We ran DFT (PBEsol) on Heusler MgNi₂Sn and found that its V/N is 14 Å³ per atom. Experiment gives MgNi2Sn (Fm-3m) a volume of 14.17 Å³/atom (diffraction).
When tetragonal Ta₃Ru₂Al [P4/mmm, tetragonal] is calculated with MACE-MPA-0 (machine-learned potential), the V/N is 16 Å³ per atom.
When antifluorite Rb2S [Fm-3m] (+0.8% biaxial strain in the (001) plane) is calculated with SevenNet-0 (machine-learned potential), the V/N is 41 Å³ per atom. Measurements on unstrained Rb2S (Fm-3m) find a volume of 37.31 Å³/atom (diffraction).
When hcp hafnium (at 6 GPa) is calculated with DFT-LDA, the V/N is 20 Å³ per atom. In experiments on Hf (P63/mmc) at ambient pressure, the volume is 22.38 Å³/atom (diffraction).
We ran MS2 on gallium antimonide (GaSb) (at 3 GPa) and found that its V/N is 27 Å³ per atom.
When YPd2Sn [Fm-3m] is calculated with DFT-LDA, the V/N is 18 Å³ per atom. In the lab, YPd2Sn (Fm-3m) shows a volume of 18.81 Å³/atom (diffraction).
When B2 cobalt aluminide [Pm3̄m, cubic] is calculated with DFT (PBEsol), the V/N is 11 Å³ per atom.
When w-boron nitride (at 8 GPa) is calculated with DFT (PBEsol), the V/N is 6 Å³ per atom. In the lab, BN (F-43m) at ambient pressure shows a volume of 5.91 Å³/atom (diffraction).
We ran WC on face-centered cubic zirconium and found that its V/N is 22 Å³ per atom. In experiments on Zr (Im-3m), the volume is 23.72 Å³/atom (diffraction).
When zinc oxide (ZnO) (+1% uniaxial strain along [0001]) is calculated with PBEsol+D3, the V/N is 12 Å³ per atom. As measured, unstrained ZnO (P63mc) has a volume of 11.90 Å³/atom (298 K, diffraction).
We ran DFT (PBE) on rhombohedral potassium bismuth sulfide (KBiS₂) [R3̄m, rhombohedral] and found that its V/N is 28 Å³ per atom. As measured, it has a volume of 27.18 Å³/atom (293 K, diffraction).
We ran DFT-LDA on rock-salt SrO [Fm-3m] and found that its V/N is 16 Å³ per atom. As measured, SrO (Fm-3m) has a volume of 17.18 Å³/atom (diffraction).
We ran PET-MAD-S 1.6+D3(BJ) (machine-learned potential) on aluminum nitride (AlN) (+2% biaxial strain in the (0001) plane) and found that its V/N is 11 Å³ per atom. As measured, unstrained AlN (P63mc) has a volume of 10.43 Å³/atom (diffraction).
We ran DFT (PBE) on LiHF2 [I4/mcm] and found that its V/N is 8 Å³ per atom.
When rock-salt CaS [Fm-3m] (at 3 GPa) is calculated with DFT-LDA, the V/N is 21 Å³ per atom. As measured, CaS (Fm-3m) at ambient pressure has a volume of 23.03 Å³/atom (diffraction).
We ran DFT (PBEsol) on α-lithium oxide (-1.2% biaxial strain in the (111) plane) and found that its V/N is 8 Å³ per atom. Experimentally, unstrained Li2O (Fm-3m) has a volume of 8.23 Å³/atom (diffraction).